DFT results

## CaSr3N2F2 in R-3m
r2SCAN results
lattice parameter a: 7.387 Å
lattice parameter c: 18.38 Å
mass density: 4.231 g/cc
average nearest-neighbor distance ⟨d_NN⟩: 2.543 Å

## Sn3CaBaO8 in Cm
PBEsol results
average volume per atom: 14.9 Å³/atom

## Zn2Cu4Si2Se5S3 in P1
PET-OMAD-S (machine-learned potential) results
K_0: 75 GPa

## TiAg2BaF8 in P2/m
PBEsol results
E_f: -2.67 eV atom⁻¹

## ZnCd6S7 in R3m
PBEsol results
average volume per atom: 23.9 Å³/atom

## AlInPSb in P3m1
PET-OMat-S (machine-learned potential) results
C44: 22.19 GPa
ν_H: 0.276
empirical Vickers hardness estimate: 4.125 GPa
longitudinal sound velocity v_l (polycrystalline): 4.516 km/s
polycrystalline shear wave velocity: 2.511 km/s
θ_D from elastic constants: 273.5 K

## Rh2RuCuZr8 in I4/mmm
PBEsol results
remark: without LO-TO splitting
highest phonon wavenumber at q = 0 (without LO–TO splitting): 227 cm⁻¹

## InSb-IV in Cmcm, uniaxially strained by -1.2% along [001]
MACE-MPA-0 (machine-learned potential) results
remark: doubtful: it relaxed to a cell whose proportions differ from the given one's by over 8%; without LO-TO splitting
highest phonon wavenumber at q = 0 (without LO–TO splitting): 133 cm⁻¹
observed: unstrained InSb (F-43m): highest zone-centre phonon = 179.5 cm⁻¹ (300 K, THz-TDS and far-FTIR reflectivity)

## alpha-Ta2C in P-3m1, +1.6% biaxial strain in the (11-20) plane
PBEsol results
frequency of the lowest Γ-point optical mode (negative values denote imaginary frequencies): 116.5 cm⁻¹

## Co4Ca4BCSi2 in C2/m
HISS results
DOS near E_F (about ±0.4 eV): 0.291 states/eV per atom
ΔE_mix vs. Immm Ca2Co2CSi and Immm Ca2Co2BSi: 4.969 meV per atom

## YSmO2Br2 in Imma
HSE06+D3(BJ) results
magnetic moment per atom: 0.83 μB/atom

## HfAu2 in P6/mmm, on the lattice of HfCu2
r2SCAN results
remark: without LO-TO splitting
highest phonon wavenumber at q = 0 (without LO–TO splitting): 289 cm⁻¹